First-principles data

ordered BiI$_{0.75}$Br$_{0.25}$ (Cm), Te replacing Bi (Te$_{\mathrm{Bi}}$) (site 3 of 4), 1 out of 12; SevenNet-0 (machine-learned potential) (remark: doubtful: it includes the strain energy of another functional's geometry); ΔE$_{sub}$: 0.82 eV
TiNbRu$_{2}$(110) surface (P4/mmm), 6.6 Å thin film; GGA-PBE; electronic DOS in a window of about ±0.2 eV centered on the Fermi energy: 0.770 states/eV per atom
AgCu$_{2}$AuSn$_{2}$ (I4mm); SevenNet-0 (machine-learned potential); ΔE$_{f}$: -0.05 eV per atom
rutile TiO2 (P42/mnm), (110) surface, 16.2 Å film; r2SCANh; ionization potential (IP): 8.17 eV; vs experiment: ionisation energy = 8.2 eV ((110) face)
Ta2Mo2O11 (R-3m); PBE+D3(BJ); ΔE$_{f}$: -2.40 eV per atom
RhPt$_{2}$ (P$\bar{3}$m1), neutral Pt vacancy (V$_{\mathrm{Pt}}$), biaxially strained by +1.5% in the (0001) plane ({111} in cubic notation), cell of 27 atoms; GGA-PBE; electronic DOS in a window of about ±0.4 eV centered on the Fermi energy: 1.605 states/eV per atom
HfZrSeS$_{3}$O$_{2}$, sheet; GGA-PBE; ΔE$_{f}$: -1.48 eV per atom
ordered CdBr$_{1.5}$Cl$_{0.5}$, sheet; PBE0@PBE; EA: 3.25 eV
ZrPtP$_{2}$F$_{2}$ (Pm); PBE+D3(BJ); ΔE$_{f}$: -1.55 eV per atom
ordered K$_{0.5}$Li$_{0.5}$BiO$_{3}$ (R32); WC; theoretical VBM–CBM gap: 0.25 eV
ordered GaSe$_{0.5}$S$_{0.5}$ (R3m), sheet, thickness of 2 layers; HSE06@PBE (remark: doubtful); ionization potential (IP): 5.89 eV
YCI (C2/m), sheet, thickness of 2 layers; LDA; electronic DOS in a window of about ±0.2 eV centered on the Fermi energy: 0.278 states/eV per atom
r-boron nitride, sheet, thickness of 4 layers; LDA (remark: doubtful); EA: 1.80 eV; vs experiment: BN (cubic, F-43m): electron affinity = -0.3 eV
α-quartz germanium dioxide(0001) surface (P3$_{1}$21), 5.6 Å thin film; r²SCAN (remark: doubtful: it includes the strain energy of another functional's geometry); surface energy per unit area: 2.04 J m-2
MgZn$_{2}$O$_{3}$(010) surface (Imm2), 19.6 Å thin film; GGA-PBE; surface energy per unit area: 0.91 J m-2
wurtzite mercury selenide(10$\bar{1}$0) surface, 7.5 Å thin film; GGA-PBEsol; ionization potential (IP): 5.29 eV; vs experiment: HgSe (F-43m): ionisation energy = 5.8 eV (photoelectric threshold)